We ran r2SCAN's bands fitted to HSE06's (with spin-orbit coupling) on Be2GeSiP4 (I-4) (temperature: 600, bands: hse06, doping: 21) and found that its band gap Eg used in the calculation (HSE06 including spin–orbit interaction, overlap counted as negative) is 1.55 eV. We ran HSE06 on Cs2Hg3I8 (Cm) and found that its calculated smallest direct gap is 2.61 eV and its calculated fundamental gap including spin–orbit effects is 2.31 eV. We ran r²SCAN on the (001) surface of orthorhombic titanium zinc oxide (Ti3ZnO) (Cmcm) and found that its surface energy per unit area is 2.03 J/m². When monoclinic yttrium iridium oxide (YIrO4) (P2_1/c) is calculated with r²SCAN, the calculated smallest direct gap is 0.23 eV. We ran Boltzmann equation in r2SCAN+U on namansilite (NaMnSi2O6) (remark: without scattering by spins) and found that its lattice thermal conductivity anisotropy κ_max/κ_min at room temperature (r2SCAN+U, BTE) is 1.62, its lowest directional κL at room temperature (r2SCAN+U, phonon BTE) is 6.38 W/m·K, its Tr(κph)/3 at room temperature from the phonon Boltzmann equation at the r2SCAN+U level is 8.01 W/m·K and its mean phonon thermal conductivity κph at room temperature and 50 nm grain size calculated using r2SCAN with a Hubbard U correction is 4.8 W/m·K. As measured, Na2Au (I4/mcm) has a volume of 25.31 Å³/atom (diffraction). When tetragonal intermetallic Na2Au (I4/mcm) is calculated with r²SCAN, the cell volume per atom is 24.9 Å^3/atom. When CdGaAsS (R3m) is calculated with the Bethe-Salpeter equation for an X-ray absorption spectrum (on r2SCAN's bands), the σ_abs at the first S K-edge XAS peak (BSE) is 0.29 Mb. When rhombohedral intermetallic Mg3Pd4Bi (R-3m) (wavelength: 633, thickness: 10) is calculated with PBEsol, from the optical spectrum, the ħω_p (Drude) is 4.90 eV.